* Bi2ClInTe4 in C2/m: rev-vdW-DF2 (remark: doubtful: it includes the strain energy of another functional's geometry) E_form -0.34 eV per atom
* TeY2Zn2 in P-6m2: r²SCAN E_form -0.91 eV per atom
* CsGaC2S6 in R-3: WC (remark: doubtful: it includes the strain energy of another functional's geometry) E_form -0.20 eV per atom
* Ba2Ca2OSb2 in I4/mmm: WC E_form -1.83 eV per atom
* VRh in P2/m, -1% biaxial strain in the (001) plane: r²SCAN density of states within about 0.2 eV of the Fermi energy 0.679 states/eV per atom, strain energy 3.935 meV per atom, average in-plane stress (σxx + σyy)/2 (tensile > 0) -4.824 GPa
* Ba2N4TiZr in P4mm, (001) in-plane biaxial strain of +2.4%: HSE computed energy gap 1.95 eV
* Al4Ir5Nb in P4/mmm: r²SCAN E_form -0.99 eV per atom
* Ge2Si in Imm2: MACE-MPA-0 (machine-learned potential) E_form 0.01 eV per atom
* AgCsTe in P-6m2: DFT-LDA E_form -0.65 eV per atom
* Al2Co6Hf3In in Immm: HSE (remark: doubtful) cell volume per atom 15.3 A^3/atom
* α-mercury sulfide, (11-20) in-plane biaxial strain of -0.8%: PBEsol+D3 cell volume per atom 20.1 A^3/atom [lab value: unstrained HgS (P3221): volume 23.55 Å³/atom (diffraction)]
* CSe2TaV in P3m1, (11-20) in-plane biaxial strain of +0.75%: PBEsol+DMFT highest long-lived on-site d-electron moment in the paramagnetic (PM) phase 0.068 μB, highest instantaneous on-site magnetic moment of the d electrons 1.786 μB, ratio of the quasiparticle effective mass to the band mass 1.126
* CdN6 in C2: optB88-vdW E_form 0.30 eV per atom [lab value: CdN6 (Pbca): formation enthalpy 107.8 kcal/mol (298 K)]
* InNi2Ta in Fm-3m: HSE cell volume per atom 14.3 A^3/atom
* TaP2 in C2/m: PET-OMAD-S (machine-learned potential) (remark: without LO-TO splitting) highest phonon wavenumber at q = 0 (without LO–TO splitting) 420 1/cm
* In4MgO8Zn in F-43m, uniaxial [111] strain of -0.75%: r²SCAN (remark: without LO-TO splitting) highest phonon wavenumber at q = 0 (without LO–TO splitting) 599 1/cm